formula, space group, expt., theory, volume [A^3/atom]
PuBiBaO6, "P-31c, trigonal", -, r²SCAN+U, 18.2
SnAgYS4, "Imma, orthorhombic", -, r²SCAN, 23.9
Cs3In3P4O16, "C2/c, monoclinic", "volume = 15.79 Å³/atom (293 K, diffraction)", r²SCAN, 16.0
AmYb2SbO6, "P21/c, monoclinic", -, r²SCAN, 13.9
Al4Pd2LaCa, "Amm2, orthorhombic", -, r²SCAN, 20.9
NaCs2AsF6, "Fm-3m, cubic", -, r²SCAN, 17.4
ZnMg4Y, "Pmma, orthorhombic", -, r²SCAN, 22.7
Au2Pd8Mg, "C2/m, monoclinic", -, r²SCAN, 15.5
Ni3Zr2Si, "P63/mmc, hexagonal", -, r²SCAN, 14.0
Sn2CaSrBr8, "P2/m, monoclinic", -, r²SCAN+rVV10, 34.5
ZnK6P5, "Pmmn, orthorhombic", -, r²SCAN+rVV10, 28.7
C24H16Au2N8Pt, "P-1, triclinic", -, r²SCAN+rVV10, 10.7
Ga4YLi, "P-6m2, hexagonal", volume = 18.48 Å³/atom (diffraction), r²SCAN, 18.4
AuCs8I3Br4, "R-3m, rhombohedral", -, r²SCAN+rVV10, 50.4
Li4PbFeO6, C2, -, r²SCAN+U, 9.8
RhRuSrP2, "I-4m2, tetragonal", -, r²SCAN, 18.6
rock-salt holmium monobismuthide, -, volume = 30.20 Å³/atom (diffraction), r²SCAN+rVV10, 30.4
MnRb6I8, "R-3, rhombohedral", -, r²SCAN+U+rVV10, 44.3
IrFeYGe2, "I-4m2, tetragonal", -, r²SCAN, 17.1
Ti6NbZn5, Cmmm, -, r²SCAN, 15.7
NiBiF6, "P312, trigonal", -, r²SCAN+U, 13.8
ZnPd6Mo, "P4/mmm, tetragonal", -, r²SCAN, 14.7
Ba2NBr, "R3m, rhombohedral", -, r²SCAN+rVV10, 28.4
Co2Eu3H12, "P-3m1, trigonal", -, r²SCAN, 10.0
BiSbCl, "C2/m, monoclinic", -, r²SCAN+rVV10, 29.9
C3H10Cl2N2, "P21/c, monoclinic", "volume = 9.76 Å³/atom (173 K, diffraction)", r²SCAN+rVV10, 9.3
NpDy2Cs2S6, "C2/m, monoclinic", -, r²SCAN+rVV10, 30.9
SrFe2IrO8, "P-1, triclinic", -, r²SCAN+U, 12.3
ScTiSnN, P-3m1, -, r²SCAN, 15.7
AcPdRuO6, P-31c, -, r²SCAN, 14.1
CdPbI2Br2, "C2/m, monoclinic", -, r²SCAN+rVV10, 35.7
V2TiK3O8, "C2/m, monoclinic", -, r²SCAN+U, 14.8